Computed values

Task: estimate the PBEsol+D3 result for ceria (ceric oxide) (+1% (001) biaxial strain).
Answer: calculated Eg (direct) 1.934 eV
When unstrained CeO2 (cubic fluorite, Fm-3m) is measured, the smallest direct gap is 3.27 eV (powder, UV-vis absorption).